DFT results

Q: What does CHGNet 0.3.0 (machine-learned potential) give for ScIn2GaN4 (P3m1) (+2.4% biaxial strain in the (0001) plane)?
A: The volume is 15.0 Å³/atom.

Q: What does GW (G0W0 from PBEsol) give for ordered Sn$_{0.5}$Ge$_{0.5}$O$_2$ (Pmn2$_1$, no. 31) ((001) in-plane biaxial strain of -2.4%)?
A: The calculated smallest direct gap is 2.563 eV.

Q: What does PBE give for SnSi$_5$ (P3m1, no. 156) ((0001) in-plane biaxial strain of -0.5%)?
A: The strain normal to the (0001) plane is 0.206 %.

Task: estimate the PW91 result for HfZrTi2Se8 (Pmm2).
Answer: largest spin moment on one atom 0.376 μB

Task: estimate the PBE result for A15 Nb$_3$Ir.
Answer: density 11.35 g/cm³, mean distance to the nearest neighbour 2.659 Å, lattice constant a 5.166 Å and mean distance from the Nb site to its 14 nearest neighbours 3.002 Å
Measurements on Nb3Ir (Pm-3n) find a density of 11.52 g/cm³ and a = 5.135 Å (A15).

Task: estimate the r²SCAN result for WVC$_2$ (Pmm2, no. 25) ((100) in-plane biaxial strain of -0.75%).
Answer: volume 9.7 Å³/atom

Task: estimate the HSE06 result for a sheet of Sb4S3Se3 (-1% biaxial strain in its plane) (remark: doubtful).
Answer: ionization energy 5.94 eV

Q: What does LDA give for BaSrZrPbO$_6$ (Pmmm, no. 47)?
A: The energy of formation is -2.85 eV/atom.

Task: estimate the PBEsol result for Fe$_2$Sb (P4/nmm, no. 129).
Answer: net moment 1.60 μB/atom

Task: estimate the HSEsol result for an atomically thin sheet of AsSbSeTe$_2$.
Answer: electron affinity 4.31 eV

Q: What does r²SCAN give for ZnCd3S4 (Cm) (P1 order with 46% unlike pairs)?
A: The density is 4.620 g/cm³, the mean distance to the nearest neighbour is 2.429 Å, the lattice constant a is 13.29 Å, the lattice constant b is 8.142 Å, the lattice constant c is 9.675 Å and the β of the conventional cell is 133.2 °.

Task: estimate the rev-vdW-DF2 result for AlBP$_2$ (Pmma, no. 51).
Answer: density 2.150 g/cm³, mean distance to the nearest neighbour 1.970 Å, lattice constant a 6.956 Å, lattice constant b 3.477 Å, lattice constant c 6.369 Å and mean distance from the P site to its first shell of neighbours 1.913 Å

Task: estimate the PBE result for C15 HfW$_2$ (uniaxial [111] strain of +3%).
Answer: volume 18.7 Å³/atom
When unstrained HfW2 (Fd-3m) is measured, the volume is 18.23 Å³/atom (diffraction).

Q: What does WC give for Ba3SnTi2O9 (P4/mmm) (at 15 GPa)?
A: The mean electron mass is 0.57 m_e.

Task: estimate the r²SCAN result for BaSr2Cl6 (P-6) (-3% biaxial strain in the (0001) plane).
Answer: calculated band gap 5.40 eV

Q: What does SevenNet-l3i5 (machine-learned potential) give for YGe$_2$NbO$_8$ (I-4, no. 82)?
A: The elastic constant C44 is 44.15 GPa, the Poisson's ratio (Hill average) is 0.345, the longitudinal speed of sound in a polycrystal is 6.912 km/s, the transverse speed of sound in a polycrystal is 3.363 km/s and the elastic Debye temperature is 505.8 K.

Task: estimate the PBEsol result for Zr$_2$VRu$_3$Si$_3$ (Amm2, no. 38).
Answer: energy of formation -0.82 eV/atom

Task: estimate the PBEsol result for YScTa$_2$O$_8$ (P2, no. 3) (uniaxial [010] strain of +2%).
Answer: lattice constant a 4.914 Å, lattice constant b 5.758 Å, lattice constant c 5.168 Å, density 7.091 g/cm³, mean distance to the nearest neighbour 1.966 Å and shortest distance from Ta to its first shell of neighbours 1.893 Å

Q: What does r²SCAN give for CoRh2O4 (Fd-3m) (+2% biaxial strain in the (001) plane)?
A: The volume is 11.2 Å³/atom.

Q: What does PBEsol give for ordered AgGa$_{0.5}$Al$_{0.5}$S$_2$ (C2, no. 5)?
A: The volume is 20.8 Å³/atom.

Task: estimate the r²SCAN result for TiTa2NbC4 (P2/m) (+1.5% biaxial strain in the (001) plane, other dimensions held).
Answer: density of states within about 0.2 eV of the Fermi level 0.340 states/eV per atom, energy relative to the unstrained cell 10.86 meV/atom and mean in-plane stress, positive in tension 10.44 GPa

Q: What does revPBE give for Pb2HfZrO6 (P4/mmm)?
A: The calculated smallest direct gap is 2.484 eV.

Task: estimate the PBE result for LuNbSe$_4$ (P-6m2, no. 187) ((0001) in-plane biaxial strain of -0.5%).
Answer: density of states within about 0.2 eV of the Fermi level 1.035 states/eV per atom

Task: estimate the HSE06@PBE result for Ge$_2$CO$_2$ (I-4m2, no. 119) ((001) in-plane biaxial strain of -0.8%).
Answer: calculated smallest direct gap 2.798 eV